Simulation summary

- IrNiCu$_3$Al$_5$ (P4mm): MACE-MPA-0 (machine-learned potential) ΔE$_f$ -0.44 eV/atom
- NbRu$_3$O$_8$ (C2/m), +2% biaxial strain in the (001) plane: PBEsol average volume per atom 10.8 Å³ per atom
- Li$_2$MgBr$_4$ (Cmmm), -0.8% uniaxial strain along [010]: HSE06 lattice constant a 7.843 Å, b 10.96 Å, c-axis lattice parameter 3.867 Å, density 3.577 g/cc, ⟨d$_{NN}$⟩ 2.684 Å, shortest center-to-vertex distance in the Br coordination polyhedron 2.653 Å [experiment: Li2MgBr4 (Cmmm): a = 7.779, b = 11.043, c = 3.865 Å (318 K, neutron powder diffraction, on the paper's own axes)]
- ZrSnTe4 (Imm2): optPBE-vdW ΔE$_f$ -0.54 eV/atom
- CrBiO$_3$ (Pm$\bar{3}$m): PBEsol (remark: not the ground state) electronic DOS in a window of about ±0.2 eV centered on the Fermi energy 0.202 states/eV per atom, spin polarization P close to the Fermi level 63.79 %, isotropic shear modulus μ (Hill approximation) 86.11 GPa, Hill Young's modulus E$_H$ 226.5 GPa, elastic constant C$_{11}$ 371.3 GPa, elastic constant C$_{12}$ 120.5 GPa
- Cd$_4$In$_2$AsPN$_8$ (Pm): PET-OMat-S (machine-learned potential) lowest optical phonon frequency at Γ (imaginary shown as negative) 69.32 cm⁻¹
- Fe$_3$Pd$_5$ (P4/mmm): PET-OMat-S (machine-learned potential) ΔE$_f$ -0.10 eV/atom
- In$_4$SnSb$_2$Se (I$\bar{4}$2m): r²SCAN average volume per atom 34.2 Å³ per atom
- C16H10HgN4S4 (C2), -2.4% biaxial strain in the (001) plane, other dimensions held: HSE06+D3 calculated smallest direct gap 3.495 eV
- C$_{14}$H$_4$Cl$_6$N$_4$ (P$\bar{1}$): PET-MAD-S 1.6+D3(BJ) (machine-learned potential) ΔE$_f$ -0.04 eV/atom
- BaBi$_2$S$_6$ (P$\bar{3}$1m): MACE-MPA-0 (machine-learned potential) average volume per atom 31.1 Å³ per atom
- PbCoF$_4$ (C2/m): PBEsol average volume per atom 15.0 Å³ per atom
- CuSn3O4 (P4mm): rev-vdW-DF2 average volume per atom 16.7 Å³ per atom
- Hg$_3$ZnSe$_2$Te$_2$ (R3m), on the lattice of Cd3ZnSe2Te2: HSE06 calculated electronic band gap 0.00 eV
- AgHg2InSe2S2 (Fmm2): r²SCAN average volume per atom 27.0 Å³ per atom
- NaGaAsH (P6$_3$mc): MACE-MPA-0 (machine-learned potential) elastic constant C$_{44}$ 14.93 GPa, ν (Hill average) 0.253, isotropic aggregate V$_P$ 3.933 km/s, polycrystalline transverse sound velocity 2.261 km/s, θ$_D$ from elastic constants 280.0 K
- U$_2$W (I4/mmm): rMS-RPBEl average volume per atom 18.4 Å³ per atom
- PbTiH4 (R-3m): vdW-DF-cx electronic DOS in a window of about ±0.2 eV centered on the Fermi energy 0.307 states/eV per atom
- Mg$_3$CrO$_6$ (R3): MS2 harmonic average of the effective mass of holes over crystal directions 1.453 m_e
- GaTaO4 (P1): SOGGA (remark: doubtful) harmonic average of the effective mass of holes over crystal directions 8.606 m_e
- CoCu6Al7 (P2/m), +1.5% biaxial strain in the (001) plane, other dimensions held: PBEsol (remark: doubtful: the k-mesh, or the interpolation on it, may be too coarse) electronic DOS in a window of about ±0.4 eV centered on the Fermi energy 0.270 states/eV per atom
- tetragonal Co2TiHfGe4 (P4mm, No. 99): r²SCAN density 8.801 g/cc, ⟨d$_{NN}$⟩ 2.517 Å, lattice constant a 3.741 Å, c-axis lattice parameter 8.558 Å, average distance from the Co site to its 12 nearest neighbors 2.612 Å
- SrCaPt$_6$Ga$_4$ (P6/mmm): HSE06 calculated electronic band gap 0.00 eV
- IrPt$_2$CoAl$_4$ (Cmmm): SevenNet-l3i5 (machine-learned potential) ΔE$_f$ -0.89 eV/atom